First-principles data

Task: estimate the MACE-MPA-0 (machine-learned potential) result for ZnCdSn2O6 (space group R3).
Answer: ΔE$_{f}$ -1.62 eV per atom

Q: What does DFT (PBEsol) give for PbSrHf$_{2}$O$_{6}$ (space group Pmm2) (remark: doubtful: it includes the strain energy of another functional's geometry)?
A: The ΔE$_{f}$ is -3.06 eV per atom.

Q: What does DFT (PBE) give for HfV$_{5}$N$_{6}$ (space group P$\bar{6}$m2) (remark: doubtful: it includes the strain energy of another functional's geometry)?
A: The ΔE$_{f}$ is -1.01 eV per atom.

Task: estimate the vdW-DF-cx result for Pb$_{2}$FeSe$_{2}$Te (space group P3m1).
Answer: ΔE$_{f}$ -0.20 eV per atom

Task: estimate the DFT (PBE) result for Mg$_{3}$ZnO$_{4}$ (space group C2/m).
Answer: ΔE$_{f}$ -2.34 eV per atom

Task: estimate the DFT (PBEsol) result for Ga$_{8}$NAs$_{4}$Sb$_{3}$ (space group P3m1).
Answer: ΔE$_{f}$ -0.09 eV per atom

Q: What does SevenNet-l3i5 (machine-learned potential) give for Cs$_{2}$RbF$_{3}$ (space group I4/mmm)?
A: The ΔE$_{f}$ is -2.68 eV per atom.

Q: What does SevenNet-0 (machine-learned potential) give for Ni2SiGe (space group Pmc21)?
A: The ΔE$_{f}$ is -0.40 eV per atom.

Q: What does DFT (PBE) give for MnHgSSe (space group P3m1) (remark: doubtful: it includes the strain energy of another functional's geometry)?
A: The ΔE$_{f}$ is -0.27 eV per atom.

Task: estimate the DFT (PBE) result for NaLiNi2O4 (space group P2/m).
Answer: ΔE$_{f}$ -1.20 eV per atom

Q: What does MACE-MPA-0+D3(BJ) (machine-learned potential) give for titanium orthosilicate (TiSiO$_{4}$) (space group I$\bar{4}$)?
A: The ΔE$_{f}$ is -3.00 eV per atom.

Task: estimate the DFT (PBE) result for MgGa2P2 (space group R-3m).
Answer: ΔE$_{f}$ -0.40 eV per atom

Task: estimate the PBE+U result for SrGdMn$_{2}$O$_{6}$ (space group Cmmm).
Answer: ΔE$_{f}$ -2.73 eV per atom

Task: estimate the r2SCAN meta-GGA result for NaBiHf2O6 (space group R3) (remark: doubtful).
Answer: ΔE$_{f}$ -2.87 eV per atom

Task: estimate the DFT (PBEsol) result for InGaSb$_{2}$ (space group Cm) (ordered, space group Cm).
Answer: ΔE$_{f}$ -0.08 eV per atom

Task: estimate the DFT (PBE) result for MgZn$_{2}$O$_{3}$ (space group P3m1) (P3m1 atomic arrangement with 33% mixed pairs).
Answer: ΔE$_{f}$ -1.85 eV per atom

Task: estimate the DFT (PBE) result for Ba3WSe6 (space group Fm-3m).
Answer: ΔE$_{f}$ -1.07 eV per atom

Task: estimate the DFT (PBE) result for GeSb$_{2}$SeTe$_{3}$ (space group Imm2).
Answer: ΔE$_{f}$ -0.06 eV per atom

Q: What does DFT-LDA give for bismuth antimonide (BiSb) (space group P2$_{1}$/m)?
A: The ΔE$_{f}$ is 0.01 eV per atom.

Task: estimate the DFT (PBE) result for LaCdGa (space group P$\bar{6}$m2) (remark: doubtful: it includes the strain energy of another functional's geometry).
Answer: ΔE$_{f}$ -0.45 eV per atom

Task: estimate the LAK result for In$_{4}$Al$_{4}$NP$_{7}$ (space group Cm) (remark: doubtful: it includes the strain energy of another functional's geometry).
Answer: ΔE$_{f}$ -0.53 eV per atom

Q: What does DFT (PBE) give for elpasolite cesium sodium lanthanum chloride (space group Fm$\bar{3}$m)?
A: The ΔE$_{f}$ is -2.21 eV per atom.
Measurements on it find a formation enthalpy of -2391 kJ/mol (ideal cryolite (elpasolite), cubic, single crystal, 298 K, solution calorimetry with thermochemical cycle).

Q: What does DFT (PBEsol) give for Au2SiP2 (space group Cmcm) (remark: doubtful: it includes the strain energy of another functional's geometry)?
A: The ΔE$_{f}$ is 0.13 eV per atom.

Task: estimate the PBE+U result for EuAu$_{2}$Al$_{10}$ (space group Cmcm).
Answer: ΔE$_{f}$ -0.20 eV per atom